Task: estimate the r2SCAN result for KCdSn3 in I4mm.
Answer: width of the hyperbolic range of photon energy 1.01 eV, chroma C* 12, lightness L* 72, redness a* 2, yellowness b* -11 and least plasma energy over polarisations 1.79 eV

Q: What does optB86b-vdW give for BiBr2F in Cmcm?
A: The density is 5.75 g/cm³ and the energy above competing phases is 68 meV/atom.

Task: estimate the r2SCAN with independent particles and HSE06's gap result for NbSbO4 in Cc.
Answer: absorption coefficient at 350 nm 0.00 per μm

Task: estimate the r2SCAN result for TaOCl2 in C2/m.
Answer: static permittivity 25.3

Task: estimate the r2SCAN+rVV10 result for CoY2Te6 in Amm2.
Answer: energy of formation -0.83 eV per atom

Q: What does PBE give for L12 Mn3Pt in Pm-3m?
A: The largest atomic moment is 2.95 μB, the magnetisation is 0.33 T, the size of the spin polarisation at Fermi level is 13 % and the lead of parallel spins over the best other order is -262 meV per magnetic atom.
Experiment gives it an ordered moment of 3 μB (for Mn, 77 K, neutron powder diffraction).

Q: What does r2SCAN give for Ga26Na8N25 in P3m1?
A: The energy of formation is -0.52 eV per atom.

Task: estimate the r2SCAN+rVV10 result for ScC2O3 in C2/m.
Answer: volume 11.7 Å³ per atom

Q: What does r2SCAN+rVV10 give for ordered CuI0.5Cl0.5 in I-42d?
A: The volume is 22.6 Å³ per atom.

Q: What does PBEsol give for SnRhLi2 in F-43m?
A: The net moment is 0.00 μB per atom.

Task: estimate the r2SCAN result for AlSc in Cmcm (remark: the magnetic order is undecided).
Answer: net moment 0.21 μB per atom

Task: estimate the HSE06 result for LaPO4 in P6222.
Answer: calculated band gap 7.04 eV
Experiment gives LaPO4 (P21/c) an optical gap of 8.0 eV (host exciton creation energy near 10 K).

Task: estimate the r2SCAN result for GaCsH4 in Imm2.
Answer: energy of formation -0.25 eV per atom

Q: What does r2SCAN give for ReGa in P63/mmc?
A: The density is 13.84 g/cm³, the energy above competing phases is 45 meV/atom, the cohesive energy is 5.25 eV/atom and the states at Fermi level is 0.32 per eV per atom.

Task: estimate the r2SCAN result for SbF3 in Cmc21.
Answer: volume 17.0 Å³ per atom
Measurements on SbF3 (Ama2) find a volume of 16.76 Å³/atom (diffraction).

Task: estimate the r2SCAN result for Pt4PaLu in I4mm.
Answer: resistivity at 300 K of a square wire 8 nm wide in r2SCAN 20.4 μΩ cm

Task: estimate the r2SCAN result for Nb8Ba5O18 in P4/mmm.
Answer: width of the hyperbolic range of photon energy 0.00 eV, chroma C* 11, lightness L* 52, redness a* 0.00, yellowness b* 11 and least plasma energy over polarisations 1.39 eV

Q: What does r2SCAN give for CdAc2O4 in P21/c?
A: The density is 8.39 g/cm³ and the cohesive energy is 5.64 eV/atom.

Task: estimate the r2SCAN, from the optical spectrum result for Pt4Al5Si3 in I-42m.
Answer: plasma energy of the free electrons 6.07 eV

Task: estimate the r2SCAN result for Pd3Na2O4 in Immm.
Answer: energy of formation -0.99 eV per atom

Q: What does r2SCAN+rVV10 give for Rb6OTe2 in P-3m1?
A: The calculated least direct gap is 1.83 eV.

Task: estimate the HSE06 result for SbTeI in P3m1.
Answer: calculated band gap 1.22 eV
In the lab, SbTeI (phase not stated) shows an optical gap of 1.25 eV (along c, E parallel to c).

Task: estimate the DD-r2SCANH with spin-orbit coupling result for BaSrNH in P3m1.
Answer: excess of the least direct gap over the band gap by DD-r2SCANH 0.05 eV

Q: What does r2SCAN give for AlZnCa in Imma?
A: The share of sunlight that a flat surface absorbs is 29 %, the plasmonic quality −ε1/ε2 at 300 nm is 0.31, the reflectance at 300 nm is 47 %, the transmittance of daylight through a film 10 nm thick is 30 % and the contrast of the reflectance between polarisations at 300 nm is 8 points.

Q: What does PBEsol give for ZnRh5Mg2B2 in P4/mbm?
A: The mean linear thermal expansion at 300 K in the full quasi-harmonic approximation by PBEsol is 9.8 10⁻⁶/K and the share of the other modes' expansion at 300 K that stiffening modes cancel, by PBEsol is 0.0 %.

Task: estimate the r2SCAN+rVV10 result for Bi2GeTe4 in R-3m.
Answer: frequency of ²⁰⁹Bi's highest NQR line 3.69 MHz

Task: estimate the r2SCAN result for Sn2Mg2Li in R-3m.
Answer: volume 23.4 Å³ per atom

Task: estimate the a learned potential, harmonic, on a structure that the potential relaxed and DFT didn't result for Hf2OsGe2 in P4/mbm (element: Ge, at: Z).
Answer: lowest optical phonon at Γ (negative if imaginary) by a learned potential -45 cm⁻¹, highest phonon at Γ without the LO shift by a learned potential 296 cm⁻¹, lowest phonon among the waves that double the cell (negative if imaginary) by a learned potential 36 cm⁻¹, most imaginary phonon (negative, or 0 if there is none) by a learned potential -45 cm⁻¹, top of the phonon spectrum by a learned potential 307 cm⁻¹ and lowest phonon at Z (negative if imaginary) by a learned potential 52 cm⁻¹

Q: What does r2SCAN+rVV10 give for TaInSe2 in P-6m2?
A: The density is 8.07 g/cm³, the energy above competing phases is -17 meV/atom, the cohesive energy is 4.84 eV/atom and the states at Fermi level is 0.36 per eV per atom.

Task: estimate the PBEsol result for TiScC2 in R-3m.
Answer: volume 11.0 Å³ per atom

Q: What does r2SCAN+rVV10 give for CaPb2Cl6 in Immm?
A: The static permittivity is 18.9.

Task: estimate the r2SCAN+rVV10 result for Hf2BaS4 in P2/m.
Answer: energy of formation -1.94 eV per atom